[r²SCAN] barium tantalum fluoride BaTa2F6 (space group P-31m, trigonal): average volume per atom = 15 Å3/atom
[r²SCAN] β-Cu2HgI4 (space group I-42m): average volume per atom = 33 Å3/atom; vs experiment: volume = 32.45 Å³/atom (diffraction)
[r2SCAN+rVV10] CdHg4Se3Te2 (space group Imm2, orthorhombic), (001) biaxial strain, ε = -0.8%: average volume per atom = 31 Å3/atom
[MACE-MPA-0 (machine-learned potential)] Ru-Ni-Cu-Al compound RuNiCuAl3 (space group Amm2, orthorhombic): average volume per atom = 13 Å3/atom